Task: estimate the GLLB-SC result for a two-dimensional crystal of Bi2SbAsSe3Te3.
Answer: theoretical smallest direct gap 1.527 eV

Q: What does DFT (LDA) give for Tl3AsS3 in R3m (+2% biaxial strain in the (11-20) plane)?
A: The theoretical smallest direct gap is 0.775 eV.

Q: What does hybrid DFT (HSE06) give for In2GaAs3 in I-4m2, No. 119?
A: The theoretical smallest direct gap is 0.340 eV.

Task: estimate the r²SCAN+D4 result for trigonal tellurium in P3_121, No. 152 (+2.25% shear, axes [1-100] and [11-20]).
Answer: theoretical smallest direct gap 0.346 eV
When unstrained Te (P3121) is measured, the band gap is 0.33 eV.

Q: What does GW (G₀W₀@PBEsol) give for Al3As2Sb in Cm, No. 8?
A: The theoretical smallest direct gap is 1.624 eV.

Q: What does r²SCAN+rVV10 give for 1T-hafnium diselenide in P-3m1, No. 164 (+1.5% shear, axes [11-20] and [0001])?
A: The theoretical smallest direct gap is 1.764 eV.
When unstrained HfSe2 (1T, P-3m1) is measured, the smallest direct gap is 2.02 eV (reflectivity).

Q: What does HSE06@PBE give for Hf3GeO8 in P-43m?
A: The theoretical smallest direct gap is 6.254 eV.

Q: What does DFT (PBEsol) give for Na2SrV4O12 in P4/nbm, No. 125?
A: The theoretical smallest direct gap is 2.990 eV.